Formula, Symmetry, Case, Method, Remark, Highest phonon wavenumber at q = 0 (without LO–TO splitting) [cm-1], observed
La3SbBiAs, "C2/c, no. 15", at 1.5 GPa, r2SCAN, without LO-TO splitting, 154, -
CrRbS2, "R3m, no. 160", -, PBEsol, without LO-TO splitting, 314, -
Cu2BaSiSe2Te2, "C2, no. 5", -, r2SCAN, without LO-TO splitting, 399, -
Li6OTe2, "P-3m1, no. 164", -, PET-OMat-S (machine-learned potential), without LO-TO splitting, 516, -
CrB-type YSi, -, -3% uniaxial strain along [010], optPBE-vdW, without LO-TO splitting, 345, -
rock-salt HfC, "Fm-3m, no. 225", -, PET-OMAD-S (machine-learned potential), without LO-TO splitting, 400, -
ordered Sn0.5Ge0.4Si0.1, "Imm2, no. 44", at 6 GPa, r2SCAN, without LO-TO splitting, 372, -
BAsO4, F-43m, -, PBEsol, without LO-TO splitting, 1189, -
YbCs2Cl4, "I4/mmm, no. 139", +1.5% biaxial strain in the (001) plane, r2SCAN, without LO-TO splitting, 224, -
W2Mo2S7Se, P3m1, +0.75% biaxial strain in the (0001) plane, HSE06+D3(BJ), without LO-TO splitting, 498, -
SnPdZr, "F-43m, no. 216", -1% biaxial strain in the (111) plane, PET-MAD-S 1.6 (machine-learned potential), without LO-TO splitting, 206, -
ordered Mg0.4Cd0.4Hg0.2Se, "Imm2, no. 44", -, PBEsol, without LO-TO splitting, 285, -
KH2I, "P21/m, no. 11", -, HSE06+D3, without LO-TO splitting, 4366, -
CdNaCs2F6, "Fm-3m, no. 225", "+3.6% biaxial strain in the (001) plane, other dimensions held", PET-MAD-S 1.6 (machine-learned potential), without LO-TO splitting, 404, -
ordered In0.5Al0.5As0.75Sb0.25, "R3m, no. 160", "+3% uniaxial strain along [1-100], other dimensions held", PBEsol, without LO-TO splitting, 338, -
LiRh2Si, Fm-3m, -, r2SCAN, without LO-TO splitting, 494, -
ScHf4Ti, Amm2, -1.2% biaxial strain in the (100) plane, PBEsol, without LO-TO splitting, 234, -
L12 HfPt3, Pm-3m, -0.75% biaxial strain in the (001) plane, HSE06, without LO-TO splitting, 172, -
SnGa2Te4, "C2/m, no. 12", -, PBEsol, without LO-TO splitting, 187, -
Al3NiCo2, "C2/m, no. 12", "-4.5% biaxial strain in the (001) plane, other dimensions held", HSE06, without LO-TO splitting, 487, -
TiSn2S3Se3, "P3m1, no. 156", -, r2SCAN+rVV10, without LO-TO splitting, 346, -
GaSn2Zr, "I4/mmm, no. 139", -, r2SCAN, without LO-TO splitting, 151, -
CuYSe2, "R-3m, no. 166", -, MACE-MPA-0 (machine-learned potential), without LO-TO splitting, 300, -
Hf3ScO2S2, "P3m1, no. 156", -, PBEsol, without LO-TO splitting, 381, -
Mo3Ti3Si4, "Amm2, no. 38", -, PBEsol, without LO-TO splitting, 477, -
SnSi2Ge3, "Cm, no. 8", -2% biaxial strain in the (001) plane, PET-OMAD-S (machine-learned potential), without LO-TO splitting, 466, -
InB2P2Sb, "P3m1, no. 156", -, HISS, without LO-TO splitting, 742, -
Sn3S2Se4, "P-3m1, no. 164", +3% biaxial strain in the (0001) plane, r2SCAN+D3(BJ), without LO-TO splitting, 306, -
SnIn3Sr2, "Cm, no. 8", -, PET-OMAD-S (machine-learned potential), without LO-TO splitting, 186, -
ZrS2, "Pbca, no. 61", -, r2SCAN, without LO-TO splitting, 401, ZrS2 (P-3m1): highest zone-centre phonon = 335 cm⁻¹ (Raman at room temperature)
ordered AlP0.6Sb0.4, "I-4m2, no. 119", -, PET-OMAD-S (machine-learned potential), without LO-TO splitting, 416, -
AlMn, "P4/mmm, no. 123", at 10 GPa, PBEsol, without LO-TO splitting, 382, -